Simulation summary

crystal; symmetry; system; method; remark; result; observed
antifluorite Li2O; -; +1% biaxial strain in the (111) plane; PET-MAD-S 1.6 (machine-learned potential); -; lowest zone-centre optic mode frequency (negative when imaginary) 443.4 cm^-1; -
rhombohedral Sn2Si3C4Ge; R3m; +0.5% biaxial strain in the (0001) plane; MACE-MPA-0 (machine-learned potential); -; volume per atom 14.9 Å³ per atom; -
rhombohedral PbMgSSe; R3m; -2.4% biaxial strain in the (11-20) plane; LDA; -; electron effective mass m* 0.26 m_e; -
cubic PdGeAs; F-43m; -; LDA; -; "theoretical density 7.894 g/cm^3; average distance from each atom to its closest neighbor 2.589 Å; a-axis length 5.978 Å; average nearest-neighbor distance at the 8-coordinate Pd site 2.589 Å"; -
MgIr2Ge; Fm-3m; -; vdW-DF-cx; without LO-TO splitting; ω_max(Γ) 358 cm^-1; -
trigonal SiGe; P3m1; -; PBE; -; volume per atom 21.9 Å³ per atom; -
Mg2TiSiO6; R3; +2% uniaxial strain along [0001]; PBE; without LO-TO splitting; ω_max(Γ) 702 cm^-1; -
Cu2WS4; -; sheet; PET-OMat-S (machine-learned potential); without LO-TO splitting; ω_max(Γ) 441 cm^-1; -
tetragonal Cd5S2Se2Te; I-4m2; -; r2SCAN; -; "a-axis length 4.349 Å; c 30.27 Å; theoretical density 5.290 g/cm^3; average distance from each atom to its closest neighbor 2.629 Å"; -
tetragonal AgRbO; I4/mmm; -1% biaxial strain in the (100) plane; WC; -; volume per atom 23.6 Å³ per atom; unstrained AgRbO (I4/mmm): volume = 23.74 Å³/atom (diffraction)
tetragonal Sn5STe4; I4/mmm; on the lattice of Pb5STe4; PBE; -; "average distance from each atom to its closest neighbor 3.079 Å; average nearest-neighbor distance at the 6-coordinate Sn site 3.239 Å"; -
L21 Co2FeSi; -; -1% biaxial strain in the (001) plane; PW91; -; computed Eg 0.00 eV; -
orthorhombic SiGe3O8; Immm; -; HSE06@PBE; -; computed Eg 3.93 eV; -
tetragonal BiLiK2Cl6; P4/mmm; -; revPBE; -; electron effective mass m* 0.21 m_e; -
tetragonal WNiCa2O6; I4/m; -; PBE; -; formation energy per atom -2.30 eV atom⁻¹; -
rhombohedral AlInNSb; R3m; +2% biaxial strain in the (0001) plane; PBE; doubtful; average electron speed at the Fermi level 4.163 10⁵ m/s; -
hexagonal Pt2Si; -; -4.5% biaxial strain in the (0001) plane; PBEsol; -; computed Eg 0.00 eV; -
L10 MnPt; -; +1% biaxial strain in the (110) plane, other dimensions held; optB88-vdW; not the ground state; magnetic moment per atom 2.19 μ_B/atom; -
Janus SnSSe; P3m1; +1.5% biaxial strain in the (0001) plane, other dimensions held; LDA; without LO-TO splitting; ω_max(Γ) 300 cm^-1; -
SrCuSb; P63/mmc; -; PBEsol; -; "theoretical density 6.001 g/cm^3; average distance from each atom to its closest neighbor 2.846 Å; a-axis length 4.465 Å; c 8.747 Å; average nearest-neighbor distance at the 3-coordinate Sb site 2.578 Å"; a = 4.527, c = 8.752 Å (powder, X-ray diffraction)
cubic Ta2Ni; Fm-3m; +1.6% uniaxial strain along [001], other dimensions held; EAM (force field); -; "total energy per atom referenced to zero strain 1.354 meV/atom; stress along the uniaxial loading direction (positive for tension) 1.601 GPa"; -
orthorhombic TaPb2ScO6; Amm2; +3.6% biaxial strain in the (010) plane, other dimensions held; SevenNet-l3i5 (machine-learned potential); -; "total energy per atom referenced to zero strain 24.80 meV/atom; mean biaxial stress (tension positive) 7.035 GPa"; -
diamond-cubic Ge; Fd-3m; -; GFN1-xTB (tight binding); -; volume per atom 24.4 Å³ per atom; volume = 22.64 Å³/atom (298 K, diffraction)
monoclinic AlGa5P5As; Cm; at 1 GPa; PBE; -; volume per atom 21.6 Å³ per atom; -
trigonal PtS2; P-3m1; -; MACE-MPA-0+D3(BJ) (machine-learned potential); doubtful: it relaxed to a cell whose proportions differ from the given one's by over 8%; volume per atom 18.3 Å³ per atom; volume = 18.26 Å³/atom (diffraction)
orthorhombic Sc2PI; Fmmm; at 3 GPa; SevenNet-l3i5 (machine-learned potential); -; volume per atom 21.7 Å³ per atom; -
V3Mn3Sn2; Pm; -2% uniaxial strain along [010]; PBEsol; -; "density of states within about 0.2 eV of the Fermi energy 0.793 states/eV per atom; spin polarization near the Fermi level 4.80 %; maximum local spin moment 1.609 μB; total energy per atom referenced to zero strain 3.334 meV/atom; stress along the uniaxial loading direction (positive for tension) -3.849 GPa"; -
orthorhombic TiTaN2; Imm2; +3% biaxial strain in the (010) plane, other dimensions held; PET-OMat-S (machine-learned potential); -; "total energy per atom referenced to zero strain 38.97 meV/atom; mean biaxial stress (tension positive) 18.82 GPa"; -
monoclinic SbGaSe2Te; C2/m; -; PBE+D3(BJ); -; density of states within about 0.2 eV of the Fermi energy 0.309 states/eV per atom; -
rhombohedral MoWS4; R3m; +3% biaxial strain in the (0001) plane; PET-OMat-S+D3(BJ) (machine-learned potential); -; "total energy per atom referenced to zero strain 25.43 meV/atom; mean biaxial stress (tension positive) 7.492 GPa"; -
Sn3Si3C2Ge4; Pmm2; +2% biaxial strain in the (100) plane, other dimensions held; r2SCAN; -; "density of states within about 0.4 eV of the Fermi energy 0.132 states/eV per atom; total energy per atom referenced to zero strain 9.702 meV/atom; mean biaxial stress (tension positive) 3.784 GPa"; -
trigonal Si2GeSn; P3m1; -; GFN1-xTB (tight binding); without LO-TO splitting; ω_max(Γ) 375 cm^-1; -